First-principles data

MS2 gives Cd2SeTe (space group P3m1) a volume of 31.3 Å³/atom.

SevenNet-l3i5 (machine-learned potential) predicts that Al3AgSn (space group Cm) has a volume of 19.2 Å³/atom.

PET-MAD-S 1.6 (machine-learned potential) predicts that Al3InC3 (space group P-6m2, No. 187) has a volume of 13.7 Å³/atom.

PBEsol gives Nb3SnPb2O9 (space group P-3m1, No. 164) (-2% uniaxial strain along [11-20]) a volume of 13.1 Å³/atom.

PET-OMat-S (machine-learned potential) predicts that Mo3V3Nb2 (space group Pmm2, No. 25) has a volume of 15.5 Å³/atom.

PBE gives MnO (manganese monoxide) (space group I-4m2, No. 119) a volume of 12.9 Å³/atom. In the lab, MnO (Fm-3m) shows a volume of 10.98 Å³/atom (diffraction).

PBEsol gives Mo2Nb (space group P-3m1, No. 164) a volume of 16.0 Å³/atom.

r2SCAN gives Cd4Mn2S3Se3 (space group P3m1) a volume of 26.1 Å³/atom.

r²SCAN+rVV10 predicts that Pb2Sb2O5 (space group P-3m1) has a volume of 16.3 Å³/atom.

PBEsol gives CaCu5-type Ir5Th a volume of 17.3 Å³/atom. In the lab, it shows a volume of 17.61 Å³/atom (diffraction).

LDA predicts that WS2 (tungsten disulphide) (space group Pa-3, No. 205) has a volume of 16.4 Å³/atom. When WS2 (R3m) is measured, the volume is 17.74 Å³/atom (diffraction).

PBE gives CuZn2O3 (space group P63mc) a volume of 12.2 Å³/atom.

SevenNet-l3i5 (machine-learned potential) gives SnPbLa2O6 (space group R-3, No. 148) a volume of 16.6 Å³/atom.

PET-OMat-S+D3(BJ) (machine-learned potential) gives Sn2TiS3Se3 (space group P3m1, No. 156) a volume of 22.7 Å³/atom.

LDA gives VGaAg2Te4 (space group I-4, No. 82) (+3% uniaxial strain along [001]) a volume of 28.8 Å³/atom.

r2SCAN gives MgCdSe2 (space group P3m1) a volume of 27.6 Å³/atom.

PBE gives Sn2AlPtLa2 (space group Imm2, No. 44) a volume of 26.9 Å³/atom.

MACE-MPA-0+D3(BJ) (machine-learned potential) gives ZnCdS2 (space group P3m1, No. 156) a volume of 22.3 Å³/atom.

PBEsol gives Ag (elemental silver) (+1.5% uniaxial strain along [110]) a volume of 16.6 Å³/atom. When unstrained Ag (Fm-3m) is measured, the volume is 17.05 Å³/atom (293 K, diffraction).

EAM (force field) gives TaTi (space group Cmmm, No. 65) (-2.4% uniaxial strain along [100]) a volume of 17.8 Å³/atom.

rev-vdW-DF2 predicts that SnCdO2 (space group P4/nmm, No. 129) has a volume of 17.9 Å³/atom.

PBEsol predicts that PbTlI2Br (space group P4/mmm, No. 123) (at 1.5 GPa) has a volume of 41.7 Å³/atom.

PBE predicts that La2O2Se (space group P-3m1) has a volume of 21.1 Å³/atom. As measured, it has a volume of 20.44 Å³/atom (diffraction).

PET-OMAD-S (machine-learned potential) predicts that Cd2STe (space group P-4m2, No. 115) has a volume of 29.2 Å³/atom.

EAM (force field) gives PdCo (space group R-3m, No. 166) a volume of 13.2 Å³/atom.

GFN1-xTB (tight binding) predicts that Ga8P3NAs4 (space group R3m, No. 160) (+0.75% biaxial strain in the (0001) plane) has a volume of 22.2 Å³/atom.

MACE-MPA-0 (machine-learned potential) predicts that Hf4O7Te (space group Pmm2) has a volume of 14.8 Å³/atom.

r²SCAN+rVV10 gives SnMo3Te8 (space group P-6m2, No. 187) a volume of 27.0 Å³/atom.

GFN1-xTB (tight binding) gives wurtzite SiGe (space group P6_3mc, No. 186) a volume of 23.2 Å³/atom.

PBEsol gives GeSiO4 (space group C222_1, No. 20) a volume of 13.4 Å³/atom.

LDA predicts that AlLaSi (space group I4_1md, No. 109) has a volume of 21.8 Å³/atom.

LDA predicts that AlGaAs2 (space group P3m1, No. 156) has a volume of 22.6 Å³/atom.